Simulation summary

| compound | symmetry | system | functional | remark | result | measured |
|---|---|---|---|---|---|---|
| charge-compensated La/Sc co-doped polar orthorhombic HfO2 (Pca2_1) with La on 3.12% and Sc on 3.12% of cation sites and vacancies on 1.56% of O sites | - | fully relaxed Hf30LaScO63 supercell, one special quasi-random structure | DFT-PBEsol | not checked against measurements | lattice parameter a 5.237 Å; unit-cell edge b 5.024 Å; c-axis lattice constant 5.065 Å | - |
| superlattice of alternating (001) layers of perovskite SrTiO3 and LaAlO3 | - | 1/1 periodicity in cation planes, stress-free P4bm structure, pseudocubic frame with a ≤ b | DFT-PBEsol | not checked against measurements | lattice parameter a 3.817 Å; cell parameter along the b axis 3.817 Å; c lattice parameter 3.864 Å; V_cell/Z 56.30 Å³; avg. ∠M–X–M (X = anion linking MX₆ octahedra) 170.1 deg | - |
| wurtzite ZnO with 25% Cd on the cation sublattice | - | (0001)-oriented film at -2% biaxial strain, single Zn36Cd12O48 special quasirandom structure | r2SCAN+rVV10 | not checked against measurements | lattice parameter a 3.253 Å; c-axis lattice constant 5.427 Å | - |
| polar orthorhombic Hf0.5Zr0.5O2 (space group Pca2_1) with 12.5% of the cations replaced by Lu and 12.5% by Nb | - | fully relaxed Hf12Zr12Lu4Nb4O64 supercell, one special quasi-random structure | DFT-PBEsol | not checked against measurements | lattice parameter a 5.246 Å; unit-cell edge b 5.036 Å; c-axis lattice constant 5.064 Å | - |
| wurtzite Al0.75Sc0.25N with Hf on 18.8% of the cation sites and compensating vacancies on 6.25% of the cation sites | - | stress-free, one quasi-random Al24Sc12Hf9N48 cell | r2SCAN+rVV10 | not checked against measurements | lattice parameter a 3.425 Å; c-axis lattice constant 4.618 Å | - |
| anatase TiO2 with 2 Sc for Ti and 1 O vacancy in 8 formula units | - | lowest arrangement found, stress-free, space group P1, the ideal anatase cell's axes a ≤ b | DFT-PBEsol | not checked against measurements; the anatase cell is probably only metastable; the anatase cell is partly reconstructed | lattice parameter a 3.501 Å; cell parameter along the b axis 3.698 Å; c lattice parameter 10.617 Å; V_cell/Z 33.27 Å³; largest deviation of α, β or γ from 90° 14.1 deg | - |
| polar Pca2₁ ZrO2 containing Ba on 3.12% of cation sites together with compensating O-site vacancies on 1.56% of O sites | - | (111)-oriented film at -3% biaxial strain, single Zr31BaO63 special quasirandom structure | r2SCAN+rVV10 | not checked against measurements | lattice parameter a 5.223 Å; unit-cell edge b 5.009 Å; c-axis lattice constant 5.052 Å | - |
| Heusler AlVNi2 | - | - | DFT-PBEsol | the lattice has imaginary phonons at 295 K in one or more functionals | lattice parameter a 5.7316 Å | a = 5.803 Å (experimental value quoted from da Rocha et al.) |
| anatase cell of 8 TiO2 units in which tantalum replaces 2 of the titanium atoms and nitrogen replaces 2 of the oxygen atoms | - | space group P2221, fully optimized lattice, most stable atomic arrangement found, axes referred to ideal anatase with a ≤ b | DFT (LDA) | not checked against measurements | lattice parameter a 3.785 Å; cell parameter along the b axis 3.785 Å; c lattice parameter 9.632 Å; V_cell/Z 34.50 Å³; largest deviation of α, β or γ from 90° 0.1 deg | - |
| layered hexagonal (held flat) GaN with La on 33.3% of the cation sites | - | stress-free, one quasi-random Ga32La16N48 cell | r2SCAN+rVV10 | not checked against measurements | lattice parameter a 3.580 Å; c-axis lattice constant 5.343 Å | - |
| Y3Ag3Ga8 | Immm | axes a < b < c | DFT-r2SCAN | - | lattice parameter a 4.280 Å; unit-cell edge length b 9.507 Å; c lattice constant 12.927 Å | - |
| polar orthorhombic Hf0.5Zr0.5O2 (space group 29) with a cation-site Ce fraction of 6.25% | - | (111)-oriented film at +2% biaxial strain, single Hf15Zr15Ce2O64 special quasirandom structure | DFT-r2SCAN | not checked against measurements | lattice parameter a 5.333 Å; unit-cell edge b 5.125 Å; c-axis lattice constant 5.140 Å | - |